When an O substitutional on N (O_{N}) (site 1 of 4) in Ge3 N8 Si3 in C2 (6.25% O) is calculated with PBEsol, the maximum local spin moment is 0.319 μ_B.
We ran revPBE on a two-dimensional structure of CrCl3 (chromium(III) chloride) and found that its maximum local spin moment is 3.154 μ_B.
When a neutral vacant Ge site (Va_{Ge}) in Ge1 Hf1 Te4 in Cmc21 (36-atom cell) is calculated with HSE06, the maximum local spin moment is 0.000 μ_B.
When a neutral vacant Zr site (Va_{Zr}) in ZrTiO4 (zirconium titanate) in I-4m2 (30-atom cell) is calculated with PBE (remark: doubtful), the maximum local spin moment is 0.982 μ_B.
When a neutral vacant Ti site (Va_{Ti}) in cubic barium titanate (35-atom cell) is calculated with PBEsol, the maximum local spin moment is 0.213 μ_B.
In the lab, MnWO4 (P2/c) shows an ordered moment of 4.5 μB (wolframite, monoclinic P2/c, for Mn, 9 K, neutron diffraction). We ran PBE on MnWO4 (manganese tungstate) in P2/c and found that its maximum local spin moment is 4.857 μ_B.
When a N substitutional on S (N_{S}) (site 3 of 8) in S4 Sn1 Zr1 in P3m1 (1 in 24) is calculated with LDA, the maximum local spin moment is 0.791 μ_B.
When LaCrAsS in P4/nmm is calculated with HSE06, the maximum local spin moment is 3.366 μ_B.